Within PBEsol, Mo1 W1 (C2/m) (under uniaxial strain of +1.5% in the [010] direction) is found to have a lattice constant a of 5.413 Å, a lattice constant b of 18.02 Å, a lattice constant c of 2.713 Å, a density of 14.89 g/cm³, a mean distance to the nearest neighbour of 2.706 Å and a shortest distance from W to its first shell of neighbours of 2.707 Å.
Within PBE, Hf1 O8 Ti1 Zr2 (Cmm2) is found to have a lattice constant a of 6.811 Å, a lattice constant b of 6.822 Å, a lattice constant c of 6.372 Å, a density of 6.022 g/cm³, a mean distance to the nearest neighbour of 2.034 Å and a shortest distance from Hf to its first shell of neighbours of 2.082 Å.
Sb2SSeI2 (Pmn21) (-1.2% uniaxial strain along [010]) was studied in PBE+D3(BJ), where its lattice constant a equals 4.086 Å, its lattice constant b equals 8.448 Å, its lattice constant c equals 10.29 Å, its density equals 5.686 g/cm³, its mean distance to the nearest neighbour equals 2.766 Å and its shortest distance from S to its first shell of neighbours equals 2.509 Å.
Within PBE, Fe6 Ge6 Nb1 (P6/mmm) is found to have a lattice constant a of 5.024 Å, a lattice constant c of 8.088 Å, a density of 8.114 g/cm³, a mean distance to the nearest neighbour of 2.523 Å, a shortest distance from Nb to its first shell of neighbours of 2.729 Å and a longest distance from Nb to its first shell of neighbours of 3.220 Å. When it is measured, a = 5.032, c = 8.047 Å (powder X-ray diffraction).
Hf1 N4 Nb3 (Pmm2) (+0.75% equibiaxial strain in (010)) was studied in PBEsol, where its lattice constant a equals 3.013 Å, its lattice constant b equals 5.460 Å, its lattice constant c equals 5.227 Å, its density equals 9.910 g/cm³, its mean distance to the nearest neighbour equals 2.200 Å and its shortest distance from N to its first shell of neighbours equals 2.186 Å.
As1 F1 Hg2 (P-6m2) (+1.5% equibiaxial strain in (0001)) was studied in PBE, where its lattice constant a equals 4.660 Å, its lattice constant c equals 5.365 Å, its density equals 8.150 g/cm³, its mean distance to the nearest neighbour equals 2.682 Å, its shortest distance from As to its first shell of neighbours equals 2.682 Å and its longest distance from As to its first shell of neighbours equals 2.690 Å.
Bi1 Sb1 Te3 (R3m) (under uniaxial strain of +0.75% in the [11-20] direction) was studied in PBE+D3(BJ), where its lattice constant a equals 4.333 Å, its lattice constant c equals 29.93 Å, its density equals 7.270 g/cm³, its mean distance to the nearest neighbour equals 3.063 Å, its shortest distance from Sb to its first shell of neighbours equals 3.012 Å and its longest distance from Sb to its first shell of neighbours equals 3.165 Å.
Within PBEsol, Mn3Sn (I4/mmm) (+2.4% biaxial strain in the (001) plane) is found to have a lattice constant a of 3.956 Å, a lattice constant c of 7.125 Å, a density of 8.446 g/cm³, a mean distance to the nearest neighbour of 2.662 Å, a shortest distance from Sn to its first shell of neighbours of 2.662 Å and a longest distance from Sn to its first shell of neighbours of 2.797 Å.
Mo1 S2 Te2 W1 (P3m1) was studied in rVV10, where its lattice constant a equals 3.402 Å, its lattice constant c equals 13.40 Å, its density equals 7.405 g/cm³ and its mean distance to the nearest neighbour equals 2.560 Å.
Ga1 In1 N2 (P3m1) was studied in LDA, where its lattice constant a equals 3.324 Å, its lattice constant c equals 5.460 Å, its density equals 6.755 g/cm³ and its mean distance to the nearest neighbour equals 1.977 Å.
BaSrHfZrO6 (Pmmm) was studied in PBEsol, where its lattice constant a equals 4.142 Å, its lattice constant b equals 5.860 Å, its lattice constant c equals 5.863 Å, its density equals 6.893 g/cm³ and its mean distance to the nearest neighbour equals 2.236 Å.
Ga2PAs (Pmn21) was studied in r2SCAN, where its lattice constant a equals 3.932 Å, its lattice constant b equals 7.867 Å, its lattice constant c equals 5.548 Å, its density equals 4.748 g/cm³, its mean distance to the nearest neighbour equals 2.381 Å and its shortest distance from Ga to its first shell of neighbours equals 2.361 Å.
Within rev-vdW-DF2, Pb1 Sb2 Si1 (R3m) is found to have a lattice constant a of 4.159 Å, a lattice constant c of 28.11 Å, a density of 5.664 g/cm³ and a mean distance to the nearest neighbour of 2.700 Å.
Within rev-vdW-DF2, Nb1 S3 Se1 W1 (P3m1) (-1.5% equibiaxial strain in (0001)) is found to have a lattice constant a of 3.231 Å, a lattice constant c of 12.42 Å, a density of 6.682 g/cm³, a mean distance to the nearest neighbour of 2.457 Å, a shortest distance from Se to its first shell of neighbours of 2.541 Å and a longest distance from Se to its first shell of neighbours of 2.541 Å.
Within PBE, 6H-SiC (P63mc) (+1.6% biaxial strain in the (0001) plane) is found to have a lattice constant a of 3.149 Å, a lattice constant c of 15.16 Å, a density of 3.067 g/cm³, a mean distance to the nearest neighbour of 1.906 Å, a shortest distance from C to its first shell of neighbours of 1.904 Å and a longest distance from C to its first shell of neighbours of 1.923 Å. Measurements on unstrained SiC (6H, P63mc) find a density of 3210 kg/m³ (300 K). Measurements on unstrained SiC (α, hexagonal, P63mc) find a = 3.073, c = 15.08 Å.
Within PBE+D3(BJ), Pt1 S1 Se1 (C2/m) (+1.5% equibiaxial strain in (010)) is found to have a lattice constant a of 11.71 Å, a lattice constant b of 3.641 Å, a lattice constant c of 6.440 Å, a density of 8.809 g/cm³, a mean distance to the nearest neighbour of 2.442 Å and a shortest distance from S to its first shell of neighbours of 2.405 Å.
Within PBEsol, Al1 Ga4 In1 N6 (Cm) (-2% equibiaxial strain in (010)) is found to have a lattice constant a of 11.66 Å, a lattice constant b of 3.269 Å, a lattice constant c of 7.534 Å, a density of 6.050 g/cm³, a mean distance to the nearest neighbour of 1.924 Å and a shortest distance from Ga to its first shell of neighbours of 1.902 Å.
Within r2SCAN, Al1 N3 Sc2 (Immm) (+0.5% equibiaxial strain in (001)) is found to have a lattice constant a of 3.082 Å, a lattice constant b of 4.459 Å, a lattice constant c of 9.172 Å, a density of 4.187 g/cm³, a mean distance to the nearest neighbour of 2.133 Å and a shortest distance from Sc to its first shell of neighbours of 2.168 Å.
wurtzite ZnO (-1.5% equibiaxial strain in (0001)) was studied in PBEsol, where its lattice constant a equals 3.183 Å, its lattice constant c equals 5.294 Å, its density equals 5.818 g/cm³, its mean distance to the nearest neighbour equals 1.960 Å, its shortest distance from Zn to its first shell of neighbours equals 1.960 Å and its longest distance from Zn to its first shell of neighbours equals 1.964 Å. Experimentally, unstrained ZnO (P63mc) has a = 3.25, c = 5.21 Å and a density of 5.606 g/cm³ (bulk).
Within PBE+D3(BJ), Mo1 Se4 W1 (P-6m2) is found to have a lattice constant a of 3.279 Å, a lattice constant c of 12.76 Å, a density of 8.325 g/cm³, a mean distance to the nearest neighbour of 2.532 Å, a shortest distance from Se to its first shell of neighbours of 2.528 Å and a longest distance from Se to its first shell of neighbours of 2.536 Å.
Mo1 Te8 W3 (Pm) (+3% equibiaxial strain in (001)) was studied in PBE+D3(BJ), where its lattice constant a equals 6.464 Å, its lattice constant b equals 3.593 Å, its lattice constant c equals 13.12 Å, its density equals 9.113 g/cm³, its mean distance to the nearest neighbour equals 2.751 Å and its shortest distance from W to its first shell of neighbours equals 2.706 Å.
Al1 Ga1 Mg1 O4 (Imma) (+1.5% equibiaxial strain in (001)) was studied in PBEsol, where its lattice constant a equals 5.867 Å, its lattice constant b equals 5.946 Å, its lattice constant c equals 8.109 Å, its density equals 4.344 g/cm³, its mean distance to the nearest neighbour equals 1.943 Å and its shortest distance from Al to its first shell of neighbours equals 1.913 Å.
TaSiC2 (P3m1) (P3m1 order with 25% unlike pairs) was studied in PBEsol, where its lattice constant a equals 3.213 Å, its lattice constant c equals 10.89 Å, its density equals 7.950 g/cm³ and its mean distance to the nearest neighbour equals 1.960 Å.
Li1 Rb1 Te2 (P63/mmc) (under an applied pressure of 1.5 GPa) was studied in PBEsol, where its lattice constant a equals 4.723 Å, its lattice constant c equals 13.91 Å, its density equals 4.295 g/cm³, its mean distance to the nearest neighbour equals 2.989 Å and its mean distance from the Rb site to its 6 nearest neighbours equals 3.450 Å.
Within PBE, Mg1 O2 Zn1 (P3m1) (+1.6% equibiaxial strain in (0001)) is found to have a lattice constant a of 3.348 Å, a lattice constant c of 15.38 Å, a density of 4.061 g/cm³, a mean distance to the nearest neighbour of 2.008 Å, a shortest distance from Zn to its first shell of neighbours of 2.012 Å and a longest distance from Zn to its first shell of neighbours of 2.031 Å.
Within PBEsol, Nb2 O5 (Pmm2) (-1% equibiaxial strain in (010)) is found to have a lattice constant a of 3.770 Å, a lattice constant b of 7.362 Å, a lattice constant c of 6.122 Å, a density of 5.196 g/cm³, a mean distance to the nearest neighbour of 1.909 Å and a shortest distance from Nb to its first shell of neighbours of 1.877 Å. Experiment gives unstrained Nb2 O5 (monoclinic) a density of 4.6 g/cm³.
Co6 Fe1 Pt1 (P4/mmm) (+0.75% equibiaxial strain in (110)) was studied in PBEsol, where its lattice constant a equals 3.565 Å, its lattice constant c equals 7.162 Å, its density equals 11.03 g/cm³, its mean distance to the nearest neighbour equals 2.492 Å, its shortest distance from Pt to its first shell of neighbours equals 2.505 Å and its longest distance from Pt to its first shell of neighbours equals 2.566 Å.
AgCu5Sn2 (Pmm2) (+1.6% biaxial strain in the (001) plane) was studied in r2SCAN, where its lattice constant a equals 4.399 Å, its density equals 9.099 g/cm³, its mean distance to the nearest neighbour equals 2.652 Å and its strain normal to the (001) plane equals -1.752 %.
Al1 O4 Ta1 (Cmc21) (+0.75% equibiaxial strain in (001)) was studied in PBEsol, where its lattice constant a equals 3.652 Å, its lattice constant b equals 16.07 Å, its lattice constant c equals 4.885 Å, its density equals 6.302 g/cm³, its mean distance to the nearest neighbour equals 1.844 Å and its shortest distance from Al to its first shell of neighbours equals 1.804 Å. In experiments on unstrained Al1 O4 Ta1 (alumotantite, Pbcn), the density is 7.47 g/cm³.
C2 N3 Nb6 Si1 (Amm2) (under uniaxial strain of +1.6% in the [001] direction) was studied in r2SCAN, where its lattice constant a equals 5.964 Å, its lattice constant b equals 2.971 Å, its lattice constant c equals 16.55 Å, its density equals 7.380 g/cm³, its mean distance to the nearest neighbour equals 2.264 Å and its shortest distance from C to its first shell of neighbours equals 2.230 Å.
Co5 Fe3 (Pmm2) (+0.8% equibiaxial strain in (010)) was studied in PBEsol (remark: doubtful), where its lattice constant a equals 2.457 Å, its lattice constant b equals 7.829 Å, its lattice constant c equals 4.258 Å, its density equals 9.369 g/cm³, its mean distance to the nearest neighbour equals 2.407 Å and its shortest distance from Co to its first shell of neighbours equals 2.397 Å.
Within PBEsol, Pt1 Zr3 (P63/mmc) is found to have a lattice constant a of 5.993 Å, a lattice constant c of 5.035 Å, a density of 9.941 g/cm³ and a mean distance to the nearest neighbour of 2.905 Å.